Crystal  Space group  System  Theory  Result  measured
MoHfSi  Pnma  (100) surface plane, slab thickness = 6.9 Å  GGA-PBEsol  work function 3.3 eV  -
Bi3SbTe6  Cm  ultrathin sheet, 1 layer thick  HSE  ionization potential 5.5 eV  -
wurtzite magnesium sulphide  P63mc  arsenic atom occupying a sulfur lattice site (As_S), doped with 4.17% arsenic  SCAN  total spin magnetic moment of the cell 1 Bohr magnetons; maximum site-projected spin moment 0.326 Bohr magnetons  -
Ga4Te2SeS  P3m1  neutral Ga vacancy (site 1 of 4), 32-atom cell  r2SCAN+rVV10  computed maximum gap around the Fermi energy 0.216 eV; computed E_LUMO − E_HOMO 0.000 eV  -
ordered Al0.5Ga0.5As  Cm  (010) surface plane, slab thickness = 7.9 Å  MACE-MPA-0 (machine-learned potential)  surface energy per unit area 0.5 J/m²  -
tiemannite (mercuric selenide)  -  (110) surface plane, slab thickness = 13.0 Å  HSE  ionization potential 5.8 eV  HgSe (F-43m): ionisation energy 5.8 eV (photoelectric threshold)
GaScYN3  P3m1  lead atom occupying a gallium lattice site (Pb_Ga), 1 of 4 replaced  GGA-PBEsol  computed maximum gap around the Fermi energy 0.762 eV; computed E_LUMO − E_HOMO 0.000 eV  -
B11 AgZr  P4/nmm  (001) surface plane, slab thickness = 6.5 Å  PET-OMAD-S (machine-learned potential)  surface energy per unit area 2.3 J/m²  -
HfO2  P42/nmc  (100) surface, 8.9 Å film  HSE06@PBE  computed minimum direct band gap 4.978 eV  bulk HfO2 (monoclinic, P21/c): smallest direct gap 5.61 eV (powder, 300 K, diffuse reflectance)
NiZrSi2  Pmn21  (010) surface plane, slab thickness = 17.2 Å  GGA-PBE  surface energy per unit area 2.0 J/m²  -
Hf3Co2RuB3  Amm2  -  GGA-PBEsol  average distance between Co and its 12 nearest neighbours 2.543 Å  -
ordered Cd0.5Mg0.5S0.5Te0.5  P3m1  (11-20) surface plane, slab thickness = 8.6 Å  GGA-PBEsol  ionization potential 5.9 eV  -
IrTiO4  Cmmm  (010) surface plane, slab thickness = 13.0 Å  LDA  work function 6.4 eV  -
BiSbSe2Te  -  neutral selenium monovacancy (V_Se) (next to 2 Bi and 1 Sb) in a sheet, supercell size: 20 atoms  vdW-DF-cx  electron affinity χ 4.7 eV  -
antimony(III) telluride  Pnma  ultrathin sheet, 1 layer thick  HSE06@PBE  ionization potential 5.0 eV  -
Mg2Ca  -  slab cut parallel to the (10-10) plane, approximately 11 Å thick, with Sr on the outermost Ca sites  GGA-PBEsol  work function 2.9 eV  -